Compound & Space group & System & Method & Remark & Average electron effective mass [mₑ] & experiment \\
\hline
HfSiO4 & P-3m1 & - & GGA-PBEsol & - & 0.93 & - \\
antifluorite K2Se & Fm-3m & - & LDA & - & 0.30 & - \\
ScInN2 & P4/mmm & +0.75% uniaxial strain along [001] & GGA-PBEsol & - & 0.12 & - \\
TiRuTe & #216 & using the TiFeTe cell parameters & GGA-PBE & - & 0.57 & - \\
InAl5P6 & #156 & - & RPBE & - & 0.36 & - \\
trirutile-type magnesium ditantalate & - & under uniaxial strain of +0.8% in the [001] direction & GGA-PBE & doubtful: the k-points may have missed a band edge, or a crossing of bands & 1.34 & - \\
CsYHgSe3 & #63 & +1% isotropic strain within the (001) plane & GGA-PBEsol & - & 0.21 & - \\
LiLa2FeO6 & #148 & +1.2% isotropic strain within the (0001) plane & GGA-PBEsol & - & 1.13 & - \\
Sr2TiSnO6 & #123 & sheared by +4.5% between the [110] and [001] axes & GGA-PBE & - & 0.41 & - \\
yttrium monoaluminate (YAlO3) & #155 & under uniaxial strain of -3% in the [0001] direction & SCAN & - & 0.54 & - \\
BaSrZrSnO6 & #47 & - & GGA-PBEsol & doubtful & 0.40 & - \\
rhodochrosite (manganese(II) carbonate) & #167 & - & r²SCAN & - & 1.36 & - \\
CsFeS2 & #71 & under uniaxial strain of +0.5% in the [010] direction & GGA-PBE & doubtful: it relaxed to a cell whose proportions differ from the given one's by over 8% & 3.08 & - \\
Li2PNbS6 & R3 & +2% uniaxial strain along [1-100] & PBE+D3(BJ) & - & 1.40 & - \\
Sn3TiS4Se4 & #156 & - & GGA-PBEsol & doubtful: the gap is so narrow that the bands may be inverted & 0.71 & - \\
Zn4S2SeTe & #156 & under uniaxial strain of +1.5% in the [0001] direction & GGA-PBEsol & doubtful: the gap is so narrow that the bands may be inverted & 0.11 & - \\
ScIn2AlO6 & #146 & under uniaxial strain of -1% in the [0001] direction & RPBE & - & 0.34 & - \\
ordered InSe0.75S0.25 & #156 & - & PBEsol+D3(BJ) & - & 0.09 & - \\
Mg2Zn2TeSe3 & #42 & - & mBJ & - & 0.22 & - \\
YLuSi2O7 & #5 & under uniaxial strain of +0.8% in the [001] direction & r²SCAN & - & 0.51 & - \\
Li2AsBiO6 & #146 & - & AM05 & - & 0.48 & - \\
NaH6TeO6F & R3 & - & GGA-PBE & - & 0.73 & - \\
In2ScAlN4 & Cm & - & LDA & - & 0.18 & - \\
cubic SrTiO3 & Pm-3m & - & LDA (VWN) & - & 0.53 & electron mass 1.5 mₑ (a cyclotron mass, at a low temperature, by quantum oscillations, on electron-doped single crystals) \\
Zn4GeSiO8 & #82 & sheared by +2.4% between the [001] and [100] axes & GGA-PBEsol & - & 0.29 & - \\
ScAl3O6 & #8 & +1.2% isotropic strain within the (100) plane & GGA-PBEsol & doubtful & 0.92 & - \\
Sc2In2BN5 & #160 & - & revPBE & - & 0.36 & - \\
lead zirconate titanate 50/50 (Pb2ZrTiO6) & #25 & - & PBEsol+U & - & 0.33 & - \\
GaAl2B2As5 & Imm2 & - & r²SCAN & - & 0.35 & - \\
calcium dibromide (CaBr2) & #58 & using the CaCl2 cell parameters & LDA & - & 0.62 & - \\
Cu2GaAlO4 & P2/m & - & mBJ & - & 0.65 & - \\
corundum-type Mg4Ta2O9 & #165 & +2.4% isotropic strain within the (11-20) plane & r²SCAN & - & 1.52 & - \\